ordered CdSnAs0.5Sb1.5 [C2, monoclinic]
functional: DFT-LDA
volume: 32 Å³ per atom

Al2NiTa [P4/mmm, tetragonal]
functional: PET-OMat-S (machine-learned potential)
shear modulus (Hill average): 81.06 GPa
Young's modulus (Hill average): 208.0 GPa
elastic constant C11: 268.8 GPa
elastic constant C12: 82.50 GPa
elastic constant C13: 133.1 GPa
elastic constant C33: 202.9 GPa

Co2MnLa [R-3m, rhombohedral]
functional: r2SCAN meta-GGA
density: 6.564 g/cm³
mean distance to the nearest neighbour: 2.538 Å
lattice constant a: 4.246 Å
lattice constant c: 15.15 Å
mean distance from the Mn site to its 6 nearest neighbours: 2.463 Å

ordered CdS0.2Se0.2Te0.6 [Cm, monoclinic]
functional: HISS
computed band gap: 1.6 eV

ZrBi2MgO6 [R-3, rhombohedral]
functional: GGA-PBEsol
lowest optical phonon at the zone centre (negative if imaginary): 86.96 cm⁻¹
mean electronic relative permittivity: 5.880
long-wavelength refractive index (mean over directions): 2.425
birefringence (extraordinary less ordinary index): 0.026

CuGaSe2 [P-4m2]
functional: r2SCAN meta-GGA
remark: without LO-TO splitting
top optical phonon: 261 cm⁻¹
measured: CuGaSe2 (chalcopyrite, I-42d): highest zone-centre phonon 273 cm⁻¹ (single crystal, E mode, Raman)

GaAuYMg [F-43m, cubic]
functional: r²SCAN+D3(BJ)
volume: 20 Å³ per atom

lucabindiite (KAs4O6Cl)
functional: r2SCAN meta-GGA
volume: 18 Å³ per atom
measured: volume 17.68 Å³/atom (diffraction)

BaLaZn2In2 [P-3m1]
functional: GGA-PBEsol
bulk modulus: 44 GPa

Sn5S2Se2Te [R3m], +1.2% biaxial strain in the (10-10) plane
functional: GGA-PBEsol
energy relative to the unstrained cell: 1.963 meV/atom
mean in-plane stress, positive in tension: 0.980 GPa

ordered Sn0.5Ge1.5C [P3m1, trigonal], under an applied pressure of 7.5 GPa
functional: r2SCAN meta-GGA
volume: 16 Å³ per atom

ordered Ba0.5Ca2.5SrTa2O9 [P-6, hexagonal]
functional: GGA-PBEsol
computed band gap: 4.4 eV

SnInCo2Fe8 [I4/mmm, tetragonal]
functional: HSEsol
net moment: 2.3 μB per atom

PtScMg [Cmcm, orthorhombic]
functional: HSE06 hybrid DFT
density of states within about 0.2 eV of the Fermi level: 0.498 states/eV per atom

CdCu2SiSe4 [I-42m, tetragonal]
functional: LC-ωPBE
computed band gap: 6.4 eV

RaRbF6 [Pm-3, cubic]
functional: GGA-PBEsol
energy of formation: -2.0 eV per atom